| Crystal | Space group | System | Method | Remark | Result | measured |
|---|---|---|---|---|---|---|
| Te5O4F22 | I41/a | - | G0W0@r2SCAN (with r2SCAN's spin-orbit coupling added) | - | minimum vertical band gap from one-shot GW with spin-orbit coupling 7.46 eV; calculated energy of the minimum direct gap above Eg in G₀W₀ with SO coupling 0.00 eV | - |
| Sc5ZrN4 | Cm | - | DFT-r2SCAN | - | enthalpy of formation -1.72 eV atom⁻¹ | - |
| LiNb2O5 | Cmcm | (130) surface | DFT-r2SCAN | - | surface energy per unit area 0.95 J m-2 | - |
| Ag2AlBSe4(101) slab | I-4 | - | DFT-r2SCAN | - | surface energy per unit area 0.29 J m-2 | - |
| Zr2PdSb3(001) slab | P-4m2 | - | DFT-r2SCAN | - | fluorine adsorption energy calculated with the r²SCAN functional -0.993 eV | - |
| Ga7Ti8VF48 | P-1 | - | r2SCAN+U | - | density ρ 3.77 g/cc; decomposition energy ΔEd (compound minus competing phases) 0 meV atom⁻¹ | - |
| ScIn(110) slab | P4/mmm | - | RPBE | on (110), next to In and Sc | E_ads(dissociated H2, adjacent fragments, RPBE) 0.27 eV | - |
| Ag2SbSe3 | Pnma | - | r2SCAN+rVV10 | - | mean atomic volume 22.5 A^3/atom | - |
| V5Ge | Cmmm | - | DFT (LDA) | - | incompressibility 211 GPa | - |
| ordered Cd0.25Zn0.75Se | P-43m | - | DFT-HSE06 | - | Nv*K* for holes (HSE06) 1.9; hole mass mh along the lowest-mass direction with the HSE06 hybrid functional 0.72 m_e; HSE06-calculated hole mass mh along the highest-mass direction 0.72 m_e; min[E_VB1(k) − E_VB2(k)] for the top two valence bands near the VBM (HSE06) 0.00 eV; assured p-type complexity factor at the HSE06 level 1.9; assured m*_DOS,h (HSE06) 1.10 m_e | - |
| Ag2MgSiSe4 | I-42m | - | DD-RSH-CAM with spin-orbit coupling | - | calculated Eg^dir − Eg (DD-RSH-CAM) 0.00 eV | - |
| Mg6AgIn3 | P21/m | (31-1) surface | DFT-r2SCAN | on (31−1), nearest to In and Mg | E_ads(dissociated H2, adjacent fragments, r2SCAN) 0.03 eV | - |
| Co8GaB15O32 | P1 | - | r2SCAN+U | - | net spin moment 0.00 μ_B/atom | - |
| BiMoO4 | P21/c | - | DFT-r2SCAN | - | mean atomic volume 13.8 A^3/atom | - |
| ZnGa2GeN4 | P1 | - | DFT-HSE06 | - | calculated energy gap 2.92 eV | ZnGa2GeN4 (alloy, P63mc): band gap = 3.02 eV |
| VSi2 (vanadium disilicide) | Cmcm | - | DFT-r2SCAN | - | density ρ 4.63 g/cc; decomposition energy ΔEd (compound minus competing phases) 185 meV atom⁻¹; E_coh 4.95 eV atom⁻¹; DOS(EF) 0.22 per eV per atom | VSi2 (CrSi2 type, P6222): density = 4.71 g/cm³ (X-ray density) |
| mu-Mo6Fe7 | - | - | DFT-r2SCAN | - | density ρ 9.29 g/cc; decomposition energy ΔEd (compound minus competing phases) 129 meV atom⁻¹; E_coh 4.98 eV atom⁻¹; DOS(EF) 0.95 per eV per atom | - |
| Ba7SrRu16O48 | P-31m | - | DFT-r2SCAN | - | net spin moment 0.00 μ_B/atom | - |
| ZrZn(210) slab | Pm-3m | - | DFT-r2SCAN | - | surface energy per unit area 2.01 J m-2 | - |
| Sc2TiN3 | P-3m1 | - | DFT-r2SCAN | - | incompressibility 240 GPa | - |
| Ba24Hf5RuO36 | P-3 | - | DFT-r2SCAN | the magnetic order is undecided | maximum local magnetic moment 1.18 Bohr magnetons; Js 0.02 T; energetic preference for ferromagnetism over the lowest-lying alternative ordering 0.0 meV per magnetic atom | - |
| Ca3Pd2Ga9 | Immm | (100) surface | DFT-r2SCAN | - | E_vac − EF 3.98 eV | - |
| A15 Mo3Sn | Pm-3n | - | DFT-PBEsol | - | net spin moment 0.00 μ_B/atom | - |
| MgBr2 (magnesium bromide) | P-3m1 | (0001) surface | r2SCAN+rVV10 | - | valence band maximum below the vacuum level 7.73 eV | - |